DFT results

- tetragonal La₂CuAgSb₄ (space group P-4m2): r2SCAN meta-GGA net spin moment 0.00 μ_B/atom
- rhombohedral Na₃AgS₂ (space group R-3c): r2SCAN meta-GGA net spin moment 0.00 μ_B/atom
- cubic Ni₂FeSe₄ (space group Fd-3m), double counting: fixed, kelvin: 600: PBEsol+DMFT at 600 K with a fixed double counting, paramagnetic DMFT spectral gap in the paramagnetic state 0.0 eV, effective mass enhancement from dynamical mean-field theory 2.8, DMFT Sommerfeld coefficient C_el/T per formula unit 32.2 mJ/(mol K²), largest PM-state long-lived site magnetic moment along one axis calculated with DMFT 2.1 μB, maximum instantaneous local moment along a single axis (DMFT) 2.62 μB; vs measured: Ni2FeSe4 (C2/m): band gap 0 eV (metallic, no gap)
- tetragonal KMgInAs₂ (space group I-4m2): HSEsol formation enthalpy -0.59 eV/atom
- cubic Mn₆ZnSiC₂ (space group Fm-3m): r2SCAN meta-GGA computed VBM–CBM gap 0.00 eV
- tetragonal NaCoSeCl (space group P4/nmm), double counting: following, kelvin: 600: PBEsol+DMFT at 600 K proportion of states on the magnetic ions at the poorer edge of the DMFT band gap, defined as 0 if the gap is absent or set by a broad band 0.0 %
- hexagonal ScAuGe (space group P-6m2): r2SCAN meta-GGA mass per unit volume 9.36 g/cm³, E_coh per atom 4.55 eV/atom, N(E_F) 0.13 per eV per atom
- monoclinic Li₂ZnB₂O₅ (space group P2₁/c): HSE06 hybrid DFT computed E_g^dir 6.45 eV, mass per unit volume 3.76 g/cm³, E_compound − E_competing phases 30 meV per atom
- Hf3Ta2O11 (space group P-1): r2SCAN meta-GGA volume per atom 11.6 Å3/atom
- rhombohedral SnCl₂ (space group R-3): r2SCAN+rVV10 mass per unit volume 3.35 g/cm³, E_compound − E_competing phases 67 meV per atom, E_coh per atom 3.18 eV/atom; vs measured: SnCl2 (Pnma): density 3.95 g/cm³ (given as specific gravity), cohesive energy 3.13 eV per atom (heats of formation)
- orthorhombic BOF (space group Pmc2₁): r2SCAN+rVV10 net spin moment 0.00 μ_B/atom
- ilmenite-type NaBiO₃: DFT (PBE) mass per unit volume 6.15 g/cm³, E_coh per atom 3.75 eV/atom; vs measured: density 6.5 g/cm³ (given as relative density)
- rhombohedral NiPuCl₆ (space group R-3): r2SCAN+U net spin moment 0.25 μ_B/atom
- rhombohedral Si₂O₃Br₂ (space group R3): r2SCAN meta-GGA mass per unit volume 2.93 g/cm³, E_compound − E_competing phases 32 meV per atom, E_coh per atom 5.17 eV/atom
- trigonal LaCrTeO₆ (space group P-31c): r2SCAN+rVV10 net spin moment 0.00 μ_B/atom
- orthorhombic Sc₃Co (space group Cmcm): DFT (PBE) mass per unit volume 3.96 g/cm³, E_compound − E_competing phases 19 meV per atom, E_coh per atom 4.56 eV/atom, N(E_F) 1.36 per eV per atom